Simulation summary

Calculations on tetragonal LaSbTe (space group P4/nmm, tetragonal) with LDA yield an atomic volume of 29 Å³/atom.
With PBEsol, we obtain for tetragonal KLaCo3Ge3 (space group P4/nmm, tetragonal) a ρ of 5.84 g cm⁻³, a formation energy with respect to competing phases of 45 meV atom⁻¹ and a density of states at the Fermi level of 0.73 per eV per atom.
With r²SCAN, we obtain for the (212) facet of tetragonal FePt2Cu (space group P4/mmm, tetragonal) a surface energy σ of 2.0 J/m^2.
Calculations on cubic Ag12Cu4TeBr15 (space group I-43m, cubic) with r²SCAN yield a formation enthalpy of -0.4 eV atom⁻¹.
With r²SCAN+rVV10, we obtain for the (100) surface of Sb3TeSe3 (space group I-43m) an E_vac − EF of 4.2 eV.
With r²SCAN+rVV10, at 300 K with vibrations, we obtain for Ta2Co2GaSb (space group I-42d) a phonon-corrected volume V at 300 K from the r2SCAN meta-GGA of 16.24 Å³/atom.
With HSE06, we obtain for orthorhombic Ca6NiCu5As6 (space group Amm2, orthorhombic) a magnetic moment of 0.0 μB/atom.
With r²SCAN, we obtain for ZrAuGa (space group P63mc) a bulk modulus of 131 GPa.
With r²SCAN, we obtain for MgMo5Zn4Ga10 (space group I4/m) a ρ of 8.23 g cm⁻³, a formation energy with respect to competing phases of 23 meV atom⁻¹, a crystal binding energy relative to isolated atoms of 3.35 eV atom⁻¹ and a density of states at the Fermi level of 0.09 per eV per atom.
With r²SCAN, we obtain for Cu16Ta3Nb12WO48 (space group C2) (remark: the magnetic order is undecided) a site magnetic moment (max.) of 0.16 Bohr magnetons, a μ_0M_s of 0.01 T and a ferromagnetic stabilization energy relative to the lowest competing magnetic order of 0.0 meV per magnetic atom.
With r²SCAN+rVV10, we obtain for the (11-20) facet of trigonal MoSeS (space group P3m1, trigonal) a surface energy σ of 2.0 J/m^2.
With r²SCAN, we obtain for the (101) facet of orthorhombic YCoSi2 (space group Cmcm, orthorhombic) (without spin polarization) an E_vac − EF of 4.3 eV.
With r²SCAN+rVV10, we obtain for Pb2MgCdTe2O12 (space group P-3) a ρ of 7.32 g cm⁻³, a formation energy with respect to competing phases of 41 meV atom⁻¹ and a crystal binding energy relative to isolated atoms of 4.04 eV atom⁻¹.
Calculations on Li3DyAs2 (space group P-3m1) with r²SCAN yield a formation enthalpy of -1.2 eV atom⁻¹.
With r²SCAN, we obtain for GeSiO4 (space group P21) a magnetic moment of 0.0 μB/atom.
With r²SCAN, we obtain for the (101) surface of TiCr2 (space group I4/mmm) a surface energy σ of 2.1 J/m^2.
Calculations on trigonal Ba6SrNi2W3O18 (space group P-3m1, trigonal) with r²SCAN yield an overpotential for the oxygen evolution reaction (OER) of 0.55 V, a ΔG(OH* → O*) of 1.78 eV, a ΔG_OH* of 0.93 eV and an absolute difference between 1.6 eV and the free energy change of the OH-to-O step of 0.18 eV.
Calculations on 2H-MoTe2 with r²SCAN+rVV10 yield an atomic volume of 26 Å³/atom. Experimentally, it has a volume of 24.96 Å³/atom (diffraction).
With HSE06, we obtain for farringtonite Mg3(PO4)2 (space group P21/c, monoclinic) a calculated Eg (direct) of 7.15 eV.
With r²SCAN, we obtain for orthorhombic Ba6Mg2MnThMo2O18 (space group Immm, orthorhombic) a site magnetic moment (max.) of 2.51 Bohr magnetons, a μ_0M_s of 0.00 T and a ferromagnetic stabilization energy relative to the lowest competing magnetic order of -3 meV per magnetic atom.
Calculations on cubic ZrV26 (space group Im-3m, cubic) with r²SCAN yield an elastic shear modulus of 55 GPa and an elastic modulus (E) of 146 GPa.
With r²SCAN, we obtain for the (151) facet of orthorhombic ScGe2 (space group Cmcm, orthorhombic) an E_vac − EF of 3.6 eV.
With r²SCAN, we obtain for Cs2Mg2PtTiSb2O12 (space group P-1) a formation enthalpy of -2.1 eV atom⁻¹.
With the study of adsorption in HSE06+D4 (starting from r²SCAN's structures), we obtain for the (0001) facet of trigonal Ni3SiTe5 (space group P31m, trigonal) a H adsorption energy (HSE06+D4) of -0.52 eV, a S adsorption energy (HSE06+D4) of -0.61 eV and a ΔE_H* − ΔE_S* at the HSE06-D4 level of 0.09 eV.